Compound & Symmetry & System & Functional & Remark & Result & observed \\
\hline
AuCuGa$_4$ & Pmn2$_1$, orthorhombic & - & PBEsol & - & calculated density 9.133 g/cc; mean nearest-neighbour (NN) spacing 2.578 Å; cell length a 3.948 Å; lattice constant b 6.480 Å; c 7.667 Å & - \\
ordered Ga$_{0.5}$Al$_{0.5}$N & Pmn2$_1$, orthorhombic & - & r²SCAN & - & theoretical E$_{gap}$ 3.3 eV & - \\
ordered WGe$_{0.5}$Si$_{1.5}$ & P2/m, monoclinic & under +3.38% shear between [001] and [010] & SCAN & - & N(E) within ~0.4 eV of E$_F$ 0.127 states/eV per atom & - \\
AlTaO4 & Cmmm & at 9 GPa & GW (G₀W₀@PBE) & - & theoretical minimum direct band gap 3.561 eV & - \\
WMo3S2Se6 & Cm & - & GLLB-SC & - & harmonic mean of the directional hole effective masses 0.994 m_0 & - \\
PbSiCSn & P3m1 & - & PBE & - & N(E) within ~0.2 eV of E$_F$ 0.296 states/eV per atom & - \\
Zn$_2$SO$_4$ & P2/c, monoclinic & - & PBE+D3(BJ) & - & effective mass of electrons 0.39 m_0 & - \\
hexagonal AlMnS7Sm3 & P63 & - & PBE & - & cell length a 9.874 Å; c 6.149 Å & a = 9.791, c = 6.1 Å \\
Li$_3$SeS$_2$ & P4/mmm, tetragonal & under an applied pressure of 10 GPa & r²SCAN & - & N(E) within ~0.2 eV of E$_F$ 0.240 states/eV per atom & - \\
LaNiLi & P$\bar{6}$2m, hexagonal & uniaxially strained by -3.6% along [0001] & r²SCAN & - & theoretical E$_{gap}$ 0.0 eV & - \\
GaAl$_2$P$_2$As & Cm, monoclinic & +1% isotropic strain within the (001) plane & RPBE & - & theoretical minimum direct band gap 1.566 eV & - \\
beta-NbRu & - & - & PBE & doubtful: the cell is unstable against strain in DFT & elastic constant C$_{11}$ 136.7 GPa; elastic constant C$_{12}$ 286.6 GPa; elastic constant C$_{44}$ 70.80 GPa & - \\
SnHfS2Se2 & - & sheet & HSE03 & - & theoretical E$_{gap}$ 0.3 eV & - \\
MgGePb$_2$N$_4$ & I$\bar{4}$, tetragonal & - & PET-MAD-S 1.6 (machine-learned potential) & - & E$_{form}$ 0.1 eV atom⁻¹ & - \\
hexagonal tungsten carbide & P$\bar{6}$m2, hexagonal & - & r²SCAN & without LO-TO splitting & highest-frequency Γ mode without LO–TO splitting 619 1/cm & - \\
Ru$_3$NiSi$_8$ & Pmmm, orthorhombic & - & PBE & - & N(E) within ~0.4 eV of E$_F$ 0.416 states/eV per atom & - \\
ordered PbZr$_{0.5}$Ti$_{0.5}$O$_3$ & Pmm2, orthorhombic & +0.5% isotropic strain within the (001) plane & SCAN & - & theoretical minimum direct band gap 2.762 eV & - \\
TiAl3-type VPt$_3$ & - & uniaxially strained by -1% along [110] & PBE & - & net magnetic moment μ 0.1 μB/atom & unstrained VPt3 (I4/mmm): saturation moment per atom 0.025 μB (4.2 K, high-field magnetization to 150 kOe) \\
BaV$_2$B$_2$O$_7$ & Cmcm, orthorhombic & - & PBE+U & - & net magnetic moment μ 0.0 μB/atom & - \\
GaB$_5$N$_5$P & Cm, monoclinic & - & PET-MAD-S 1.6+D3(BJ) (machine-learned potential) & - & average volume per atom 12 Å³/atom & - \\
ordered ZnS$_{0.5}$Se$_{0.5}$ & P3m1, trigonal & uniaxially strained by -2.25% along [0001] & PBEsol & - & average volume per atom 21 Å³/atom & - \\
Ge$_2$Ga$_2$Te$_5$ & P$\bar{3}$m1, trigonal & - & LDA & - & N(E) within ~0.2 eV of E$_F$ 0.362 states/eV per atom & - \\
ordered RbCl$_{0.6}$Br$_{0.4}$ & Immm, orthorhombic & -0.5% isotropic strain within the (001) plane & MACE-MPA-0 (machine-learned potential) & - & E$_{strained}$ − E$_{unstrained}$ 0.134 meV per atom; mean in-plane stress σ$_∥$ (positive = tensile) -0.111 GPa & - \\
Ta$_2$NbN$_3$ & P$\bar{6}$2m, hexagonal & uniaxially strained by +3% along [0001] & PBEsol & - & mean ε$_{trans}$ -0.629 % & - \\
ordered Sn$_{0.125}$Si$_{0.875}$C & P3m1, trigonal & - & r2SCAN+D3(BJ) & - & E$_{form}$ -0.2 eV atom⁻¹ & - \\
rock-salt RbCl & Fm-3m & +1.5% biaxial strain in the (001) plane & PBEsol & without LO-TO splitting & highest-frequency Γ mode without LO–TO splitting 120 1/cm & RbCl (Fm-3m): highest zone-centre phonon 118 cm⁻¹ (film, far-infrared transmission) \\
IrWO$_4$ & Cmmm, orthorhombic & under an applied pressure of 5 GPa & LAK & - & N(E) within ~0.2 eV of E$_F$ 0.220 states/eV per atom & - \\
ordered Hf$_{0.5}$Zr$_{0.5}$O$_2$ & Pmmn, orthorhombic & +0.8% isotropic strain within the (001) plane & MACE-MPA-0 (machine-learned potential) & - & average volume per atom 12 Å³/atom & - \\
Na3Bi & Fm-3m & - & PET-OMat-S (machine-learned potential) & - & arithmetic mean of the Voigt and Reuss shear moduli 7.61 GPa; Hill-averaged Young's modulus 20.11 GPa; elastic constant C$_{11}$ 20.69 GPa; elastic constant C$_{12}$ 17.83 GPa; elastic constant C$_{44}$ 19.07 GPa; ν$_H$ 0.322 & - \\
NiO & Fm-3m & +0.8% biaxial strain in the (110) plane & PBE & not the ground state & average volume per atom 9 Å³/atom & unstrained NiO (Fm-3m): volume 9.11 Å³/atom (diffraction) \\
HfSSe & P3m1, trigonal & - & MACE-MPA-0+D3(BJ) (machine-learned potential) & - & average volume per atom 23 Å³/atom & - \\
Pb$_2$TiSnO$_6$ & Pmm2, orthorhombic & - & PBE & - & harmonic mean of the directional hole effective masses 0.625 m_0 & - \\